Calculated properties

formula; space group; case; expt.; method; theoretical E_gap [eV]
tetragonal diplatinum silicide (Pt2Si); I4/mmm, #139; ε_[001] = -1%, uniaxial; -; DFT-PBEsol; 0.00
rhombohedral RbScO2; R-3m, #166; -; -; optB88-vdW; 3.32
trigonal RbScGeCl6; P312, #149; biaxially strained by -2.25% in the (10-10) plane, cell otherwise fixed; -; DFT-r2SCAN; 3.38
tetragonal Rb2ZrCl4Br2; I4/m, #87; -; Rb2ZrCl4Br2 (alloy, Fm-3m): optical gap = 3.78 eV (optical band gap); DD-RSH-CAM; 6.62